crystal, space group, experiment, theory, remark, result
BaFe(SO4)2, "P-1, #2", -, r2SCAN+U, -, C11 74.9 GPa; C12 12.4 GPa; C13 30.4 GPa; C22 75.4 GPa; C23 32.1 GPa; C33 79.5 GPa
Tl3Tm3NpS8, "R-3m, #166", -, r2SCAN+rVV10 shifted to the HSE06 gap, -, refractive index for 589 nm light polarised normal to the c axis 2.62; refractive index along the c axis at 589 nm 2.61
Ni4PtZn5, "P4/mmm, #123", -, r²SCAN, -, reflectance at 450 nm 44 %; reflectance at 550 nm 56 %; reflectance at 633 nm 62 %; reflectance at 650 nm 63 %
VIr3, "Pmmn, #59", -, r²SCAN, -, real part of the dielectric constant at a wavelength of 633 nm 15; imaginary part of the relative permittivity at 633 nm 49
CaPd3Al5, "Cmcm, #63", -, r²SCAN, -, mean Bader basin volume V_Bader of Ca 15.6 Å^3; mean Bader basin volume V_Bader of Pd 33.5 Å^3; mean Bader basin volume V_Bader of Al 9.8 Å^3
Na2LiCrCl6, "R3, #146", -, r2SCAN+U, -, calculated E_gap 2.80 eV
ScMn2Si2, I4/mmm, -, r²SCAN, -, reflectance at 450 nm 50 %; reflectance at 550 nm 49 %; reflectance at 633 nm 52 %; reflectance at 650 nm 53 %
CsAgScCl6, C2, -, r2SCAN+rVV10, -, normalized first moment of the occupied Cl 3p projected density of states about the VBM -2.08 eV
Sc4HfAl2, "R-3m, #166", -, r²SCAN, -, Sc 3d partial density of states at the Fermi level per eV per Sc atom 1.07; Hf 5d partial density of states at the Fermi level per eV per Hf atom 0.95; Al 3p partial density of states at the Fermi level per eV per Al atom 0.21
Tl2SrCu2F7, "I4/mmm, #139", -, r²SCAN, -, DOS at EF with SOC 0.17 per eV per atom
WRh2Pt, "I4/mmm, #139", -, r²SCAN, -, reflectance dip wavelength 700 nm; reflectivity at the dip wavelength 58 %
Li2MnSnBr6, "R3, #146", -, r2SCAN+U+rVV10, -, volume 26.3 Å3/atom
La5Ag2, "C2/c, #15", -, r²SCAN, -, 5d orbital population per La atom (occupied states) 2.3; centre of gravity of the occupied La 5d states with respect to the Fermi energy -1.09 eV; 4f orbital population per La atom (occupied states) 0.1; centre of gravity of the occupied La 4f states with respect to the Fermi energy -1.02 eV; 4d orbital population per Ag atom (occupied states) 9.6; centre of gravity of the occupied Ag 4d states with respect to the Fermi energy -5.28 eV
Sr2CaAlGe2, "Ibam, #72", -, r²SCAN, -, mean Bader basin volume V_Bader of Sr 24.3 Å^3; mean Bader basin volume V_Bader of Ca 16.8 Å^3; mean Bader basin volume V_Bader of Al 12.8 Å^3; mean Bader basin volume V_Bader of Ge 48.1 Å^3
La3Mg3Pd2Pt, "P-62m, #189", -, r²SCAN, "metallic, and in good metals electrons carry most of the heat", B/G ratio 3.04; longitudinal elastic wave velocity (vl) 3.70 km s⁻¹; vt 1.77 km s⁻¹; Debye velocity 1.99 km s⁻¹; θD 206 K; glass limit of κ_lat 0.49 W/mK
ZnNi2O4, "I41/amd, #141", -, r2SCAN+U, -, mean Bader basin volume V_Bader of Zn 10.4 Å^3; mean Bader basin volume V_Bader of Ni 7.5 Å^3; mean Bader basin volume V_Bader of O 10.9 Å^3
C5H3Ag2N2O5V, P-1, -, r2SCAN+rVV10 shifted to the HSE06 gap, -, refractive index for 589 nm light polarised at an angle of 19° to the a-axis 1.90; principal index of refraction at λ = 589 nm with vibration direction 13° from c 2.17; real part of the refractive index at 589 nm with the electric field 17° off the b axis 2.27
Y6BiP2Te3, "C2/m, #12", -, r2SCAN+rVV10, -, imaginary part of the interband dielectric function at 0.5 eV 15; imaginary part of the interband dielectric function at 0.75 eV 31; imaginary part of the interband dielectric function at 1 eV 9.9; imaginary part of the interband dielectric function at 1.25 eV 6.2; imaginary part of the interband dielectric function at 1.5 eV 6.0; imaginary part of the interband dielectric function at 2 eV 7.2
Sc3AgC, Imma, -, r²SCAN, -, volume 18.2 Å3/atom
C6H8F12N4Ta2, "P21/c, #14", "volume = 11.67 Å³/atom (223 K, diffraction)", r2SCAN+rVV10, -, volume 10.9 Å3/atom
NiInSn, F-43m, -, r²SCAN, -, color coordinate L* 83; a* coordinate in CIELAB color space -10; b* value -2; C* 10
TiTa2B4, Immm, -, r²SCAN, -, volume 10.1 Å3/atom
InSn4Te5, "R-3m, #166", -, r2SCAN+rVV10, -, mean atoms-in-molecules (AIM) charge on In 0.65 e; mean atoms-in-molecules (AIM) charge on Sn 0.68 e; mean atoms-in-molecules (AIM) charge on Te -0.67 e
Zr4Ni2S, C2/m, -, r²SCAN, -, reflectance at 450 nm 46 %; reflectance at 550 nm 51 %; reflectance at 633 nm 55 %; reflectance at 650 nm 56 %